Simulation summary

MoW3Se3Te5 (#156), niobium on the tungsten site (Nb_W) (next to 6 Se), substituted fraction x = 1/9
functional: r²SCAN+rVV10
substitution energy E_sub: -1.52 eV

Ti4SnC2P (P-6m2), Ta substituting for Ti (site 2 of 2), 1 in 16
functional: HISS
density of electronic states g(E) within roughly 0.4 eV on either side of the Fermi level: 0.231 states/eV per atom

AuSnSb (Pbca)
functional: PET-OMAD-S (machine-learned potential)
lowest optical-branch frequency at the BZ center (negative for an imaginary mode): 25.52 1/cm

Cd2STe (Pmc21), (010) surface, 15.0 Å film
functional: PBEsol
ionization potential: 5.20 eV

PtIrBaS4O2 (#5)
functional: SevenNet-0 (machine-learned potential)
remark: doubtful: the cell and its end members may not have kept one structure
E_mix (ref. BaIrPtO6 and BaIrPtS6, both P312): 79.75 meV per atom

ScTiNi4AlGa (Imm2)
functional: PBEsol
heat of formation: -0.57 eV atom⁻¹

MgZn2O3 (C2221), Ca substituting for Mg, 1 in 8
functional: SevenNet-l3i5 (machine-learned potential)
substitution energy E_sub: -0.10 eV

Pd2Se3, neutral Pd vacancy in a sheet, 20-atom cell, Pd-rich
functional: PET-OMat-S (machine-learned potential)
formation energy E_f: 1.60 eV

Mg3Rb2GeP4 (#21), neutral hydrogen interstitial (H_i), supercell size: 30 atoms, reference: pure elements
functional: MACE-MPA-0 (machine-learned potential)
formation energy E_f: 0.10 eV

tantalum telluride Ta2Te3 (#12), ultrathin sheet, 1L
functional: rVV10
energy of cleavage: 0.44 J m⁻²

Rb3CsBr4F4 (#38)
functional: r²SCAN+D4
heat of formation: -2.05 eV atom⁻¹

Nb5WC3N3 (P3m1), neutral C vacancy (site 1 of 3), 48-atom cell, from the pure elements
functional: HSE06
remark: doubtful: it includes the strain energy of another functional's geometry
formation energy E_f: 1.15 eV

(010)-oriented Al2Ga2PSb3 surface (#8), film 4.2 angstroms in thickness
functional: HSE06
calculated direct band gap: 2.149 eV

chromium selenide Cr2Se3 (#163)
functional: HSE06
largest local spin magnetic moment μ_spin: 3.208 μ_B
experimental value: Cr2Se3 (R-3): ordered moment = 2.6 μB (for Cr, 6.5 K, quoted from the magnetic structure study of Adachi et al.)

ZrRh3Ge2 (P63/mmc)
functional: PBEsol
heat of formation: -0.81 eV atom⁻¹

barium vanadium oxide Ba3VO5 (#140), lanthanum on the barium site (La_Ba) (10-fold site), substituted fraction x = 1/12
functional: r2SCAN
remark: doubtful
substitution energy E_sub: 0.30 eV